We ran HSE06 on silver mercury iodide (Ag4HgI6) (space group Cc, no. 9) and found that its computed band gap is 1.81 eV.

When holmium iron germanide (HoFe4Ge2) (space group P4_2/mnm, no. 136) is calculated with r2SCAN (remark: 4f levels left out), the computed band gap is 0.00 eV.

We ran HSE06 on sodium gallium oxide (NaGaO2) (space group Pna2_1, no. 33) and found that its computed band gap is 4.69 eV.

When NaTe2IO8 (space group C2/c, no. 15) is calculated with r2SCAN, the computed band gap is 2.23 eV.

We ran HSE06 on GaSn2Sb (space group I-42d) and found that its computed band gap is 0.00 eV.

When Li2SnGeS4 (space group I-42m) is calculated with HSE06, the computed band gap is 2.41 eV.

When TlScS2 (space group P63/mmc) (start: r²SCAN) is calculated with GW (G0W0@r2SCAN), the computed band gap is 1.80 eV. Experimentally, it has a band gap of 1.51 eV (optical).

We ran HSE06 on K3Y(BO3)2 (space group Pnnm, no. 58) and found that its computed band gap is 4.87 eV.

When aluminum fluoride (AlF3) (space group Pm-3m, no. 221) is calculated with r2SCAN+rVV10, the computed band gap is 8.58 eV. In experiments on AlF3 (R-3c), the band gap is 11.0 eV (approximate value).

When Cu2ZnSiTeS3 (space group P1) is calculated with DD-r2SCANH with spin-orbit coupling, the computed band gap is 2.36 eV.

When imiterite (Ag2HgS2) (space group P21/c) is calculated with HSE06, the computed band gap is 1.40 eV.

We ran HSE06 on ilmenite-type NiTiO3 and found that its computed band gap is 4.23 eV.

When monoclinic LiVO3 is calculated with DD-r2SCANH, the computed band gap is 5.90 eV. In experiments on it, the band gap is 3.1 eV (powder, 295 K, diffuse reflectance).

When Ag3BiTe4 (space group C2/m) is calculated with HSE06, the computed band gap is 0.00 eV.

We ran r2SCAN on titanium gallium silicide (Ti2GaSi3) (space group C2, no. 5) and found that its computed band gap is 0.00 eV.

When Cs2AgBiCl6 double perovskite is calculated with HSE06, the computed band gap is 2.76 eV. As measured, Cs2AgBiCl6 (Fm-3m) has a band gap of 2.77 eV (elpasolite (double perovskite), powder, indirect).

We ran r2SCAN on strontium iridium oxide (SrIrO4) (space group C2/c, no. 15) and found that its computed band gap is 0.75 eV.

When B3 BeTe is calculated with r2SCAN+rVV10, the computed band gap is 2.30 eV. Measurements on BeTe (F-43m) find a band gap of 2.7 eV (zincblende).

We ran r2SCANh on Mg2Ge3O8 (space group C2/m, no. 12) and found that its computed band gap is 5.21 eV.

When intermetallic Zr3Co8Ga (space group R3m, no. 160) is calculated with r2SCAN, the computed band gap is 0.00 eV.

We ran r2SCAN on intermetallic Cu7In (space group Fm-3m, no. 225) and found that its computed band gap is 0.00 eV.

We ran HSE06 on BaPbHf2O6 (space group R3) and found that its computed band gap is 4.99 eV.

When cesium molybdenum oxide (Cs2Mo3O10) (space group C2/c, no. 15) is calculated with HSE06, the computed band gap is 4.93 eV.

When lanthanum zinc oxide (La2ZnO4) (space group P4_2/ncm, no. 138) is calculated with HSE06, the computed band gap is 3.09 eV.

We ran HSEsol on stannite-type Cu2ZnSiTe4 and found that its computed band gap is 1.08 eV. In the lab, it shows a band gap of 1.47 eV (tetragonal).

When thallium oxide (Tl3O4) (space group Fd-3m, no. 227) is calculated with r2SCAN, the computed band gap is 0.00 eV.

When SnP2S6 (space group R3, no. 146) is calculated with HSE06, the computed band gap is 2.16 eV. In the lab, it shows a band gap of 2.3 eV (layered rhombohedral R3, single crystal, UV-Vis-NIR transmission).

When Ba3AsP2 (space group P-62m, no. 189) is calculated with HSE06, the computed band gap is 1.27 eV.

When rocksalt BaO (space group Fm-3m, no. 225) is calculated with G0W0 with spin-orbit coupling, the computed band gap is 3.81 eV. When it is measured, the band gap is 4.2 eV (single crystal).

When Mg2CdZn2Se5 (space group Imm2) is calculated with DD-RSH-CAM with spin-orbit coupling, the computed band gap is 3.06 eV.

We ran HSE06 on Ruddlesden-Popper Ca4Ti3O10 and found that its computed band gap is 4.02 eV.

When cesium magnesium telluride (Cs2Mg3Te4) (space group Ibam, no. 72) is calculated with HSE06, the computed band gap is 3.41 eV.